Computed values

## ordered Mg$_{0.25}$Zn$_{0.75}$O [Amm2], under uniaxial strain of +2% in the [100] direction, other dimensions fixed
GGA-PBEsol results
hole effective mass m$_{h}$* harmonically averaged over directions: 0.654 m0
strain-induced change in total energy: 3.292 meV/atom
uniaxial stress σ (positive in tension): 4.443 GPa

## GeS, sheet
MS2 results
electron band mass: 0.35 m0

## NaSrTa$_{2}$O$_{6}$ [Cmmm]
MACE-MPA-0 (machine-learned potential) results
remark: without LO-TO splitting
highest-frequency Γ mode without LO–TO splitting: 685 cm-1

## MgSc2HfO6 [Imm2]
LAK results
electron band mass: 0.86 m0

## Li2TaNbO6 [R3]
mBJ results
remark: doubtful
electron band mass: 2.01 m0

## MgZnO2 [P-4m2], -1.5% biaxial strain in the (001) plane
optB88-vdW results
calculated bandgap energy: 2.05 eV
measured: MgZnO2 (alloy, P63mc): band gap 4.5 eV (film)

## ordered Ga$_{0.5}$Al$_{1.5}$O$_{3}$ [R$\bar{3}$], R$\bar{3}$ ordered phase, 12% dissimilar pairs
GGA-PBEsol results
V/N: 8.9 Å3/atom

## WTaSe$_{3}$Te [P3m1], uniaxial strain ∥ [11$\bar{2}$0]: -2.4%
optB86b-vdW results
V/N: 22.2 Å3/atom

## ordered Si$_{0.5}$Ge$_{0.3}$Sn$_{0.2}$ [R3m]
MACE-MPA-0 (machine-learned potential) results
incompressibility: 71 GPa

## ZnN$_{4}$H$_{8}$Br$_{2}$ [C2/m], ε$_{biax}$ = +2% in the (001) plane
LDA results
remark: doubtful
hole effective mass m$_{h}$* harmonically averaged over directions: 1.367 m0

## beta-Si3N4 [P63/m], +2% biaxial strain in the (10-10) plane
GGA-PBEsol results
calculated bandgap energy: 3.73 eV
measured: unstrained Si3N4 (amorphous): band gap 5.0 eV (stoichiometric)

## CrB-type calcium monosilicide, pressure: 6 GPa
GGA-PBEsol results
distance from Si to its farthest first-shell neighbor: 2.382 Å
volume strain ε$_{V}$: -8.457 %

## ordered GaP$_{0.5}$As$_{0.5}$ [Ima2]
vdW-DF-cx results
remark: doubtful: it includes the strain energy of another functional's geometry
formation energy from the elements: -0.34 eV atom⁻¹

## sodium thallide [Fd$\bar{3}$m], ε$_{biax}$ = +1% in the (110) plane
PBE+D4 results
V/N: 27.8 Å3/atom
measured: unstrained NaTl (Fd-3m): volume 26.19 Å³/atom (diffraction)

## Sc3AlN4 [Cm]
GGA-PBEsol results
remark: doubtful: it relaxed to a cell whose proportions differ from the given one's by over 8%
hole effective mass m$_{h}$* harmonically averaged over directions: 0.375 m0

## low cristobalite (silicon(IV) oxide), uniaxial strain ∥ [100]: +1.2%
PET-MAD-S 1.6+D3(BJ) (machine-learned potential) results
V/N: 13.9 Å3/atom
measured: unstrained SiO2 (P41212): volume 14.35 Å³/atom (diffraction)

## B$_{4}$Al$_{2}$N$_{5}$P [P3m1]
LDA results
calculated bandgap energy: 0.00 eV

## TlFeSi2O6 [C222]
PBE+U results
largest local spin magnetic moment μ$_{spin}$: 4.250 μ_B

## NbRu$_{2}$ [Fd$\bar{3}$m]
PET-MAD-S 1.6 (machine-learned potential) results
frequency of the lowest Γ-point optical mode (negative values denote imaginary frequencies): -99.64 cm-1

## YSc$_{4}$N$_{5}$ [R$\bar{3}$m]
PET-OMAD-S (machine-learned potential) results
incompressibility: 194 GPa

## ordered Sr$_{0.5}$Ca$_{0.5}$ZrO$_{3}$ [I$\bar{4}$2m], under uniaxial strain of +2% in the [001] direction, other dimensions fixed
rigid-ion Morse (force field) results
strain-induced change in total energy: 7.051 meV/atom
uniaxial stress σ (positive in tension): 7.889 GPa

## ordered In$_{0.5}$GaAl$_{0.5}$O$_{3}$ [Cm]
GGA-PBE results
a-axis lattice constant: 12.59 Å
lattice parameter b: 3.130 Å
unit-cell edge length c: 5.985 Å
calculated density: 5.456 g cm⁻³
average nearest-neighbour interatomic distance: 1.902 Å
cell angle beta (conventional cell): 103.2 deg

## ordered In$_{0.5}$Al$_{0.25}$Ga$_{0.25}$P$_{0.75}$As$_{0.25}$ [Cm]
r2SCAN+D3(BJ)-ATM results
V/N: 23.2 Å3/atom

## MnSb$_{2}$F$_{8}$ [P2$_{1}$/c]
r²SCAN results
total magnetic moment per atom: 0.46 Bohr magnetons per atom

## ReGa2 [P63/mmc]
GGA-PBE results
DOS near E$_{F}$ (about ±0.2 eV): 0.344 states/eV per atom

## ordered Si$_{0.5}$Sn$_{0.5}$ [P6$_{3}$mc]
r²SCAN results
V/N: 27.2 Å3/atom

## MgCd$_{2}$Zn$_{3}$O$_{6}$ [Cm]
GGA-PBEsol results
shortest bond length from Cd to its first coordination sphere: 2.156 Å
distance from Cd to its farthest first-shell neighbor: 2.191 Å

## TaW$_{2}$ [Fmmm], uniaxial strain ∥ [010]: +0.75%
GGA-PBE results
calculated bandgap energy: 0.00 eV

## lithium fluoride, ε$_{biax}$ = -0.5% in the (001) plane
PET-OMAD-S (machine-learned potential) results
strain-induced change in total energy: 0.208 meV/atom
average of the two in-plane principal stresses (tension taken as positive): -0.834 GPa

## Si$_{2}$GeO$_{6}$ [C222], ε$_{biax}$ = +2.4% in the (100) plane
LDA results
calculated direct band gap: 4.040 eV

## Mn$_{2}$ZnTe$_{3}$ [P$\bar{3}$m1]
HSEsol results
largest local spin magnetic moment μ$_{spin}$: 4.368 μ_B

## 1T'-molybdenum(IV) telluride
PBE+D3(BJ) results
V/N: 24.2 Å3/atom
measured: MoTe2 (P63/mmc): volume 24.96 Å³/atom (diffraction)